First-principles data

WNbRuNi in No. 47 | PET-OMat-S (machine-learned potential) | formation enthalpy -0.05 eV per atom
In2Te2BrI in Cm | SCAN+rVV10 | V/N 37.3 Å³/atom
α-FeSi2, -1% uniaxial strain along [001] | DFT-LDA | V/N 11.9 Å³/atom; vs experiment: unstrained FeSi2 (P4/mmm): volume = 12.88 Å³/atom (diffraction)
CsKPdI4 in No. 47 | HSE06 hybrid DFT | maximum phonon frequency at Γ (simulation cell) 208.0 cm-1
PtNi2Ga in No. 119 | LDA (VWN) | net magnetic moment μ 0.00 μ_B/atom
YAgHfS4 in No. 74 | DFT (PBEsol) | harmonic mean of the directional hole effective masses 0.350 m0 | polycrystalline shear modulus in the Voigt-Reuss-Hill approximation 25.00 GPa | aggregate Young's modulus Y (VRH) 67.27 GPa | Hill-averaged Poisson ratio 0.345 | longitudinal sound velocity vl (polycrystalline) 4.469 km/s
L12 CrPd3, +4.5% shear strain between [110] and [001] | SevenNet-0 (machine-learned potential) (remark: not the ground state) | frequency of the lowest Γ-point optical mode (negative values denote imaginary frequencies) 61.13 cm-1
YIn2AlN4 in No. 6 | r2SCAN meta-GGA | frequency of the lowest Γ-point optical mode (negative values denote imaginary frequencies) 90.14 cm-1
A15 V3Sb in Pm-3n | MS1 (remark: doubtful: the average over energy may be far from the value at the Fermi level itself, and can even change the other way) | DOS within ~0.2 eV of EF 0.424 states/eV per atom
BeO in P63/m, at 4.5 GPa | r2SCAN meta-GGA | calculated lowest direct bandgap 7.253 eV; vs experiment: BeO (wurtzite, P63mc) at ambient pressure: band gap = 10.6 eV
4H-Ge, -1.6% uniaxial strain along [11-20] | PET-OMat-S (machine-learned potential) (remark: without LO-TO splitting) | highest Γ-point phonon frequency 282 cm-1; vs experiment: unstrained Ge (diamond type, Fd-3m): highest zone-centre phonon = 301 cm⁻¹ (Raman scattering)
chalcopyrite AgInSe2 in No. 122, +0.5% biaxial strain in the (110) plane | DFT (PBEsol) (remark: without LO-TO splitting) | highest Γ-point phonon frequency 201 cm-1; vs experiment: unstrained AgInSe2 (I-42d): highest zone-centre phonon = 219 cm⁻¹ (single crystal, polarised far-infrared reflectivity at room temperature)
Bi2Se3 in P21/m, -1.5% biaxial strain in the (100) plane | HSE06 hybrid DFT | V/N 32.0 Å³/atom; vs experiment: unstrained Bi2Se3 (R-3m): volume = 28.38 Å³/atom (diffraction)
AgZr4InC2 in P-6m2 | PET-MAD-S 1.6 (machine-learned potential) | V/N 17.9 Å³/atom
TaRu3Si2 in No. 123 | v2-sregTM | DOS within ~0.2 eV of EF 0.541 states/eV per atom
Al2Ni3In in No. 166 | r2SCAN meta-GGA | ρ0λ along c 8.108 10⁻¹⁶ Ω m²
Mg2LiCuV2O8 in No. 38 | HSE06 hybrid DFT (remark: doubtful: it includes the strain energy of another functional's geometry) | mixing enthalpy with respect to Cmcm MgCuVO4 and Cmcm MgLiVO4 0.548 meV per atom
Mg4PdSn in No. 97 | DFT (PBEsol) (remark: without LO-TO splitting) | highest Γ-point phonon frequency 257 cm-1
HfNiP in No. 187 | r2SCAN meta-GGA | V/N 14.3 Å³/atom
TiPt2S2Se4 in No. 8 | BEEF-vdW (remark: doubtful) | harmonic mean of the directional hole effective masses 1.136 m0
In3GaN3Sb in Cm | rVV10 (remark: doubtful) | DOS within ~0.4 eV of EF 0.196 states/eV per atom
CdSnTe2 in R-3m | r2SCAN meta-GGA | formation enthalpy -0.33 eV per atom
FeMnNi in No. 107 | PBEsol+SOC (remark: doubtful) | DOS within ~0.2 eV of EF 1.222 states/eV per atom | largest atomic spin magnetic moment 1.699 μ_B | maximum absolute m_orb over all atomic sites 0.043 μ_B
SrInGaSnO6 in No. 146, on the lattice of SrAlInSnO6 | r2SCAN+D3(BJ)-ATM | static dielectric constant ε0 11.4